According to PBEsol, MgSn2As2 (Cmc21) has a lattice constant a of 4.416 Å, a lattice constant b of 16.21 Å, a lattice constant c of 6.679 Å, a density of 5.719 g/cm³, a mean distance to the nearest neighbour of 2.774 Å and a shortest distance from As to its first shell of neighbours of 2.692 Å.
At the PBEsol level, Sc4PbTe3 (Pm-3m) shows a density of states within about 0.2 eV of the Fermi level of 0.490 states/eV per atom, a shear modulus (Hill average) of 35.17 GPa, a Young's modulus (Hill average) of 90.31 GPa, an elastic constant C11 of 169.9 GPa, an elastic constant C12 of 19.51 GPa and an elastic constant C44 of 19.97 GPa.
According to GAM, Sc4TiTe3 (Pm-3m) (remark: doubtful) has a magnetic moment of 0.68 μB/atom.
According to r²SCAN, Ba4BiI5 (Immm) (+2.25% shear strain between [010] and [001]) has a hole mass (harmonic mean over directions) of 0.669 m_e, an energy relative to the unstrained cell of 0.271 meV/atom and a shear stress of 0.078 GPa.
At the PBEsol+D3(BJ) level, wurtzite zinc sulfide (+1.2% shear strain between [1-100] and [11-20]) shows a hole mass (harmonic mean over directions) of 0.448 m_e. Measurements on unstrained ZnS (P63mc) find a hole mass of 0.49 m_e (in the basal plane, top).
At the PBEsol level, GdScSi (I4/mmm) shows a lattice constant a of 4.167 Å, a lattice constant c of 15.45 Å, a density of 5.701 g/cm³ and a mean distance to the nearest neighbour of 2.910 Å. Experiment gives GdScSi (I4/mmm) a = 4.234, c = 15.443 Å (powder X-ray diffraction).
At the r2SCAN+D3(BJ) level, 1T-niobium disulfide (-1% uniaxial strain along [11-20]) shows a mean transverse strain of 0.204 %.
According to rVV10, TaNb2Se6H3 (Cc) has a bulk modulus of 53 GPa.
According to r²SCAN, Ag5Zn2 (I4/mmm) has a density of states within about 0.2 eV of the Fermi level of 0.253 states/eV per atom.
At the PBEsol level, HfCrCN (P3m1) (remark: not the ground state) shows a volume of 10.4 Å³/atom.
According to r²SCAN, MoRu3Ni2 (Amm2) (-1% uniaxial strain along [100]) has a density of states within about 0.2 eV of the Fermi level of 0.992 states/eV per atom, an energy relative to the unstrained cell of 1.733 meV/atom and a uniaxial stress, positive in tension of -4.198 GPa.
According to r²SCAN, LiLa2AgO2Se2 (P-4m2) has a hole mass (harmonic mean over directions) of 0.591 m_e.